First-principles data

[rev-vdW-DF2] Ni2Si (001) surface (Pnma), outer planes as cut: Ni/Si/Ni/Ni at depths of 0.0/0.4/1.0/1.7 Å, axes: 5.0 × 3.7 × 7.0 Å (remark: not checked against measurements): work function = 4.7 eV; vs lab value: Ni2Si (Pnma): work function = 4.94 eV
[RPBE on rescaled PBEsol geometries] WSi2, (3 2 -1) surface, C11b structure, unreconstructed, vicinal to (110), second lowest-energy edge termination in PBEsol at midway chemical potentials, whose least coordinated atom is Si with 5 neighbours, with 1 more Si atom per period than the crystal and its terraces would have (remark: not checked against measurements): work function = 4.6 eV
[DFT-r2SCAN] Cu (311) surface (Fm-3m), 16.2 Å thick slab, relaxed (1×1) surface, cleaved between atomic layers 1.08 Å apart: work function = 4.4 eV; vs lab value: work function = 4.42 eV ((311) face)
[RPBE] Ru(0001) under 3% of biaxial tension: work function = 4.7 eV